cubic zirconia (space group Fm-3m) by r2SCAN+rVV10 => volume per atom 10.9 Å³ per atom; vs expt.: volume = 10.99 Å³/atom (diffraction)
o-MAX TiMo2AlC2 by r2SCAN meta-GGA => volume per atom 12.1 Å³ per atom
Nd2O2(O2) (space group C2/m), temperature: 300, carriers: electrons, doping: 19 by AMSET in r2SCAN with spin-orbit coupling => AMSET electron drift mobility at T = 300 K 23 cm²/Vs, AMSET-predicted Seebeck coefficient α at 300 K for 10¹⁹ cm⁻³ electron doping -324 μV K⁻¹, AMSET power factor at 300 K and optimal electron doping 16.7 μW/(cm K²)
Y4N3S (space group R-3m) by r2SCAN meta-GGA => net spin moment 0.00 μ_B/atom
Sr3MgSi2O8 (space group C2/c) by r2SCAN meta-GGA => volume per atom 12.8 Å³ per atom; vs expt.: Sr3MgSi2O8 (P21/c): volume = 12.78 Å³/atom (diffraction)
MgZn2 (space group I41/amd) by r2SCAN meta-GGA => ρ 5.28 g cm⁻³, energy above the convex hull of competing phases 133 meV atom⁻¹, energy of cohesion 1.58 eV/atom, DOS(EF) 0.28 per eV per atom; vs expt.: MgZn2 (η', distorted Ni2In (B8_2) type, P21/m): density = 4.34 g/cm³ (density from lattice constants, precipitate in Al-Zn-Mg alloy, electron diffraction)
LiBS3 (space group Pnma) by G0W0 from r2SCAN => calculated direct–fundamental quasiparticle gap difference (G₀W₀, electron–hole interaction neglected) 0.20 eV
Pd3Ag5 (space group Cmmm) by r2SCAN+rVV10 => bulk modulus B 140 GPa
AgCd2AlSe2S2 (space group Cm) by strained cells' levels (r2SCAN, without spin-orbit coupling) => electron DP constant 4.0 eV
TaV2C (space group Cmcm) by r2SCAN meta-GGA => modulus of elasticity in shear 164 GPa, E 410 GPa
Ni2P (dinickel phosphide) (space group P-62m), (21-31) surface plane, NSP calculation by r2SCAN meta-GGA => surface energy per unit area 1.18 J m-2
NaInS2 (space group R-3m) by strained cells' stresses (r2SCAN+rVV10) => longitudinal elastic stiffness given to AMSET 102 GPa